DFT results

- CdZnSe2 (space group Pmc21), neutral Cd vacancy, 32-atom cell: HSE03 theoretical widest gap near the Fermi level 1.389 eV, theoretical gap between filled and empty levels 0.000 eV, net spin moment of the cell 2 μB, largest spin moment on one atom 0.228 μB [measured: undoped CdZnSe2 (alloy, F-43m): band gap = 2.1 eV (experimental value quoted from Adachi's 2009 compilation)]
- TiGeO4 (space group Cmmm), neutral O vacancy (next to 1 Ge and 2 Ti), simulation box of 24 atoms: vdW-DF theoretical widest gap near the Fermi level 1.183 eV, theoretical gap between filled and empty levels 1.183 eV
- Ga4TeSeS2 (space group P3m1), Al substituting for Ga (site 4 of 4), 1 in 16: vdW-DF-C09 theoretical widest gap near the Fermi level 0.309 eV, theoretical gap between filled and empty levels 0.309 eV
- Ge7Si3 (space group Cm): LAK theoretical widest gap near the Fermi level 1.128 eV, theoretical gap between filled and empty levels 1.128 eV